DFT-LDA gives BAlSb2 (P3m1) (remark: without LO-TO splitting) an ω_max(Γ) of 555 1/cm.

GFN1-xTB (tight binding) gives trigonal tin silicide (SnSi5) (P3m1) (under biaxial strain of -1.2% in the (0001) plane) (remark: without LO-TO splitting) an ω_max(Γ) of 472 1/cm.

PET-MAD-S 1.6 (machine-learned potential) predicts that cubic lutetium telluride (LuTe) (Fm-3m) (keeping the LaTe lattice) (remark: without LO-TO splitting) has an ω_max(Γ) of 77 1/cm.

MACE-MPA-0 (machine-learned potential) gives monoclinic ruthenium iridium silicide (RuIrSi2) (P21) (remark: without LO-TO splitting) an ω_max(Γ) of 370 1/cm.

MACE-MPA-0 (machine-learned potential) predicts that hexagonal yttrium aluminum cobalt oxide (Y2AlCoO6) (P-6m2) (remark: not the ground state; without LO-TO splitting) has an ω_max(Γ) of 779 1/cm.

PET-OMAD-S (machine-learned potential) predicts that tetragonal SiGe (I-4m2) (under biaxial strain of -0.8% in the (001) plane) (remark: without LO-TO splitting) has an ω_max(Γ) of 472 1/cm. Experimentally, Si0.5Ge0.5 (diamond-type random alloy, Fd-3m) has a highest zone-centre phonon of 490 cm⁻¹ (film, 300 K, Raman scattering).

SevenNet-0 (machine-learned potential) predicts that trigonal BiAlPAs (P3m1) (remark: without LO-TO splitting) has an ω_max(Γ) of 387 1/cm.

r2SCAN meta-GGA predicts that hexagonal lanthanum antimonide (La5Sb3) (P63/mcm) (keeping the La5Pb3 lattice) (remark: without LO-TO splitting) has an ω_max(Γ) of 137 1/cm.